First-principles data

amorphous Al2O3 with 7.2 OH/nm², reaction InCp → In* + C5H5* (InCp = (cyclopentadienyl)indium), 1.11 nm² supercell, gas pressure 10 Pa; transition-state theory on HSE06-D3(BJ)//r2SCAN+rVV10 (remark: r2SCAN+rVV10 missed its lab check on sticking probabilities; a higher saddle may lie on the way; one patch of a glass that a learned potential made; other bonds change too; the adsorbed molecule has a nearly broken bond; the slab has a lower form; with estimated vibrations); log10[k(250 °C)/s⁻¹] for the adsorbed precursor state reacting 6.1
bare Cu(111), NH3 adsorbed on a full inhibitor layer of acetic acid (bound by AcOH → C2H3O2* + ½ H2; 6.7 per nm²), 1.48 nm² cell, gas at 10 Pa; transition-state theory on r2SCAN+rVV10 (remark: this method missed its lab check on layers' densities and losses; includes a rearrangement of the surface); log10 of the equilibrium fractional coverage of the molecular (non-dissociated) precursor state at 250 °C, ignoring its reactions -8.6
the reaction Mo((CH3)3CN)2(N(CH3)2)2* → Mo((CH3)3CN)2(CH3NCH2)(N(CH3)2)* + H* on Mo/N-terminated β-Mo2N(001); RPBE//rev-vdW-DF2 (remark: the program warned about an electronic state); E_TS − E_IS, with the adsorbed reactant as initial state 0.98 eV; transition-state energy referenced to the vapor-phase reactant 0.11 eV
free pair of neutral sulfur and nickel atoms, lowest state identified, atoms colliding head-on, vs. initial relative kinetic energy; scalar-relativistic LDA (remark: not checked against measurements); distance of closest approach r_0 at E = 1000 eV 0.4729 Å; distance of closest approach r_0 at E = 3000 eV 0.3181 Å
amorphous form of InGaZnO4, In atom (bonded to 6 O at 2.09 to 2.38 Å), quenched structure 5, no defects; r²SCAN (remark: such values missed their lab check, which had only other elements; a learned potential made the glass); ¹¹⁵In NQCC (C_Q) 270 MHz; η_Q 0.57
IrCl(OH) + Cl⁺ + 2e⁻ channel in the electron ionization of gas-phase IrCl2(OH); ωB97M-V//ωB97X-D3(BJ) (remark: not checked against measurements; a ground state's spin is unsure); thermochemical threshold E_th(0 K) 15.60 eV
MoOF* → MoO* + F* on Mo(111); harmonic transition-state theory on optB88-vdW//rev-vdW-DF2 (remark: the same calculation in rev-vdW-DF2 missed its lab check on barriers); log₁₀ of the forward rate constant k_f (s⁻¹) at 200 °C 8.8; log₁₀ of the forward rate constant k_f (s⁻¹) at 300 °C 9.5; log₁₀ of the forward rate constant k_f (s⁻¹) at 400 °C 10.1; log10 of the reverse rate coefficient in s⁻¹ per surface site at 300 °C, for unit coverages of the reacting species 10.9
single Al atom on freestanding pristine monolayer 1H-NbS2; r2SCAN+rVV10 on rev-vdW-DF2 geometries (remark: not checked against measurements; noisy, as this method makes the sheet falsely magnetic); penetration barrier through the sheet from the landing site 3.16 eV
Mo atom at an interstitial site inside a suspended 2H-MoS2 monolayer; dielectric-dependent range-separated hybrid r2SCAN; equilibrium charge state at midgap 0.00 e; highest thermodynamically stable charge state 1 e; most negative stable charge state -1 e
Si(100)-2×1:Cl, with a single Cl on every dimer atom, reaction Si2H6 → SiH2(SiH3)* + H* (opening one of the surface's Si-Si bonds), simulation cell cross-section 1.18 nm²; HSE06-D3(BJ)//r2SCAN+rVV10 (remark: r2SCAN+rVV10 missed its lab check on barriers; a higher saddle may lie on the way; a lower, reacted state exists); ΔE‡ (from the adsorbed state) 2.08 eV
zinc and hafnium co-doped zinc blende GaN, 25 at.% Zn and 25 at.% Hf on the cation sublattice, σ = 0, single SQS configuration, Ga24Zn12Hf12N48; r2SCAN+rVV10 (remark: not checked against measurements); energy above the wurtzite phase 30.0 meV per formula unit
free-standing rutile (P42/mnm) GeO2(101) slab with 6 cation layers, 2×1 in-plane cell, uptake of 5 H2O per face per 46 Å²; r2SCAN+rVV10 (remark: this method missed its lab check); surface energy σ (mean of both faces, relative to the crystal and free H2O at 0 K) -0.65 J/m2; ΔE per adsorbed H2O with respect to the clean film (negative when adsorption is favored) -1.569 eV
gas-phase dissociation SnMe2(OMe) → SnMe(OMe) + CH3; PBE0-D3(BJ)//ωB97X-D3(BJ) (remark: not checked against measurements); BDE at 0 K 1.28 eV
tetragonal P42/nmc ZrO2 with Si substituting 6.25% of the cations, +3% biaxial strain relative to the polar phase's (111) plane, lowest-energy orientation for this phase, one Zr30Si2O64 SQS cell; LDA (remark: the same calculation in r2SCAN+rVV10 missed its lab check; the tetragonal cell is distorted, and is tetragonal only on average); average low-frequency dielectric constant at constant strain 28.8; clamped out-of-plane static dielectric constant, with the fourfold axis tilted about 55° from the normal 22.6; lowest principal clamped static permittivity ε^S 21.1; ε_2^S (static, ε_1^S ≤ ε_2^S ≤ ε_3^S, principal values) 27.2; maximum principal value of the clamped static dielectric tensor (constant strain) 38.2
amorphous TiO2 network, one H2O molecule, at the saddle point of the hop through one cell's limiting aperture, centered 2.04 Å from the closest atom of the undeformed glass, nearest contact H–O 1.59 Å; r2SCAN+rVV10 (remark: a learned potential made the glass; for the intact gas, which may also react with the glass; the gas only turns or shifts at the saddle; a lower path may be missing); 7th highest guest harmonic frequency in the frozen-host approximation 400 cm^-1; 8th highest guest harmonic frequency in the frozen-host approximation 330 cm^-1
reaction InHBr2(g) + e⁻ → InHBr⁺(g) + Br⁻(g) + e⁻; ωB97M-V//ωB97X-D3(BJ) (remark: not checked against measurements); thermochemical threshold E_th(0 K) 7.36 eV
tetragonal Hf0.5Zr0.5O2 (P42/nmc), -3% biaxial strain relative to the polar phase's (001) plane, lowest-energy orientation for this phase, one Hf16Zr16O64 SQS cell; LDA (remark: not checked against measurements); mean high-frequency relative permittivity 5.41
N on O's site in amorphous In-Zn oxide (In:Zn = 1:2); HISS (remark: a learned potential made the glass; not checked against measurements, and a related check on crystals missed); O vacancy filling energy standard deviation across sites (½N2 as the source, initial charge 0, final charge -1, Fermi energy at the CBM) 0.39 eV; O vacancy filling energy standard deviation across sites (½N2 as the source, initial charge +2, final charge -1, Fermi energy at the CBM) 1.09 eV
amorphous SiC:H with a hydrogen content of 42 at.% (simulation cell Si40C44H60), reaction Si-H + HCl → Si-Cl + H2 of one molecule with one Si-H bond, evaluated at one typical 1.48 Å bond, with the attacked Si centre forming one Si–H bond (1.48 Å) and three Si–C bonds (1.92, 1.93, 2.03 Å), and the displaced H linked to 1 Si; r2SCAN on r2SCAN+rVV10 geometries (remark: not checked against measurements; the glass is a bond-switching model); energy of the unreacted molecule adjacent to the bond vs. the isolated molecule and guest-free glass 0.55 eV
Si(OSiH3)2(OH)–NHSiH3 in aqueous solution, dash indicates the target bond, before onset of attack; ωB97M-V/SMD//B3LYP-D4; Si-N WBO (bond to leaving group) 0.78; central Si atomic charge (IAO) 1.91 e; partial charge on the leaving nitrogen from intrinsic atomic orbital analysis -1.21 e; HOMO energy level (E_HOMO) -9.947 eV; lowest unoccupied MO energy (orbital may be spatially diffuse) 0.745 eV
*WOCl2 → *WCl2 + *O on t-WSi2(112) (tetragonal phase, Si-terminated); harmonic transition-state theory on RPBE//rev-vdW-DF2 (remark: the surface itself rearranges); log10 of the reverse rate coefficient in s⁻¹ per surface site at 300 °C, for unit coverages of the reacting species 0.8
monoclinic ZrO2 (space group P2_1/c); r²SCAN; a 5.153 Å; cell parameter along the b axis 5.229 Å; c-axis length 5.327 Å; cell angle beta 99.356 degrees; vs expt.: a = 5.147, b = 5.205, c = 5.319 Å (powder XRD, on the paper's own axes)
the reaction Ni(iPr-dad)2* → Ni(CH3CH(CH3)NCHCHNC(CH3)CH3)(iPr-dad)* + H* on Al/Ni-terminated NiAl(110), iPr-dad: 1,4-diisopropyl-1,4-diazabutadiene; harmonic transition-state theory on optB88-vdW//rev-vdW-DF2 (remark: the same calculation in rev-vdW-DF2 missed its lab check on barriers); log₁₀ of the forward rate constant k_f (s⁻¹) at 200 °C 6.9; log₁₀ of the forward rate constant k_f (s⁻¹) at 300 °C 7.8; log₁₀ of the forward rate constant k_f (s⁻¹) at 400 °C 8.5; log10 of the reverse rate coefficient in s⁻¹ per surface site at 300 °C, for unit coverages of the reacting species -0.1; log10 of the reaction probability per incident gas molecule at 300 °C 0.0
Cu2O(100) with 5.6×10¹⁴ cm⁻² bridging OH (copper native oxide model), reaction [C5H7O2]* + Ru(tmm)(CO)3 → [C5H7O2]Ru(tmm)(CO)2* + CO (Ru(tmm)(CO)3 = tricarbonyl(trimethylenemethane)ruthenium) at a full inhibitor layer of acetylacetone (enol) (bound by Hacac + OH* → C5H7O2* + H2O; 2.8 per nm²), less one molecule per cell,, simulation cell cross-section 1.43 nm²; optB88-vdW//r2SCAN+rVV10 (remark: not checked against measurements; the separated products may be too high); overall energy change of reaction from isolated reactants to isolated products 0.93 eV
gaseous Cu(OAc)2⁻, singlet, rearranged, anion of: bis(acetato)copper; ωB97X-D3(BJ); shortest Cu–O distance 1.878 Å
amorphous gallium zinc oxide with an atomic Ga:Zn ratio of 5:1, O atom (bonded to 3 Ga; 2.89 Å from the defect) at an O vacancy holding two H (charge +2; as one H on metal and a hydroxyl; the missing O was bonded to 3 Ga; nearest metals Ga at 1.8 Å, Ga at 1.9 Å, Ga at 2.2 Å, Ga at 3.4 Å and Ga at 3.7 Å); r²SCAN (remark: not checked against measurements; a learned potential made the glass; without the cell's charged background, about 0.2 eV higher per unit of positive charge; with the core hole its sign may differ); initial-state oxygen 1s core-electron binding energy minus its mean value in the film without defects 0.29 eV; defect-induced initial-state shift in the O 1s binding energy of the same atom 0.27 eV
amorphous In-Ga-Zn oxide (In:Ga:Zn = 3:1:1), In atom (neighbours O at 2.04, 2.22, 2.23, 2.32 and 2.43 Å; H at 1.80 Å; nearest metal Ga at 2.93 Å; 1.8 Å from the defect) at an O vacancy holding one H (charge +1; as H on metal; the missing O was bonded to 2 In and 1 Zn; nearest metals In at 1.8 Å, Zn at 1.9 Å, In at 2.1 Å, In at 3.3 Å and Zn at 3.4 Å); r²SCAN (remark: not checked against measurements; a learned potential made the glass; includes a lasting rearrangement of the glass; without the cell's charged background, about 0.2 eV higher per unit of positive charge; with the core hole its sign may differ); initial-state indium 1s core-electron binding energy minus its mean value in the film without defects 0.39 eV; defect-induced initial-state shift in the In 1s binding energy of the same atom 0.45 eV
CuAu-ordered GaAlAs2 (space group P-4m2), In on Ga's site, an ordered alloy; r2SCAN with HSE06 band edges; sole stable charge state 0.00 e
In2O3(111) (bixbyite, clean surface), C atom (in C2H3O2; bonded to 2 O and C) of reacted acetic acid (split into C2H3O2 (on In) and H (on O)), coverage = 0.56/nm2; PBEsol ΔSCF on r2SCAN+rVV10 geometries (remark: other products may be lower; less sure, as electrons probably drifted into a level that the hole pulls down); C 1s XPS peak position on a binding-energy scale zeroed at the adsorbate-free surface's vacuum level and calibrated with one measured line 293.71 eV
alpha-quartz SiO2 (space group P3_221), Hf_{Si}-O_{i} associate, charge -1, spin 1/2, about C1 symmetry, nucleus: O with 2 Si at 1.59 to 1.61 Å, 2.61 Å from the atom with the most spin; r2SCAN on HSE06 geometries (remark: in a test radical the isotropic part was over 25% off the all-electron value); ¹⁷O Fermi contact term -14.1 MHz; b(¹⁷O) in A∥ = a + 2b -3.38 MHz
free pair of neutral bromine and ruthenium atoms, lowest state identified, spin-unrestricted SCF; scalar-relativistic MP2 (remark: unlike r2SCAN's); number of unpaired electrons (n_α − n_β) at r = 1.5 Å 1
wet-etch step in which HF and H3O⁺ in water jointly break the V-O bond of the V2O5 cluster model VO(OH)2-OVO(OH)2, pathway with the new ligand coordinating to the metal first, 3 additional explicit waters, preformed etchant complex at 1 mol/L; r2SCAN-D4/SMD//B3LYP-D4 (remark: this method missed its lab check; includes the metal's uptake of water; the metal may hold too few waters; forms with a further bridge, which can be much lower, were left out); G_rel of the product complex (25 °C, reference: infinitely separated reactants) 20.4 kJ mol⁻¹